| formula | symmetry | case | measured | theory | result |
|---|---|---|---|---|---|
| YSe5 | Cmcm | - | - | rev-vdW-DF2 | volume per atom 27.2 Å^3/atom |
| Cu2CdSnSe4 | Aem2 | - | Cu2CdSnSe4 (I-42m): volume = 24.26 Å³/atom (diffraction) | PBEsol | volume per atom 24.2 Å^3/atom |
| ScRh4In3 | R-3m | - | - | PBEsol | volume per atom 16.1 Å^3/atom |
| BiNiO3 | R3c | +2% uniaxial strain along [0001], other dimensions held | - | PBEsol+DMFT | largest local d moment surviving at long times in the paramagnet 0.641 μ_B; largest unscreened (instantaneous) d-shell local moment 1.390 μ_B; m*/m_band 2.722 |